Computed values

| Formula | Space group | System | lab value | Theory | Result |
|---|---|---|---|---|---|
| gallium phosphate (GaPO<sub>4</sub>) | C222<sub>1</sub> | - | volume = 13.89 Å³/atom (diffraction) | PBEsol | atomic volume 14.3 Å³ per atom |
| Si<sub>4</sub>H | - | 2D sheet | - | HSE06@PBE | VBM depth below vacuum 5.10 eV |
| (110) Co<sub>2</sub>FeAl surface | Fm-3m | 8.0 Å film | - | PBE | vacuum work function 4.54 eV |
| HfSnGe2O8 | C2 | - | - | r²SCAN | calculated largest spacing between adjacent energy levels near the Fermi level 3.157 eV; calculated HOMO-LUMO gap 3.157 eV |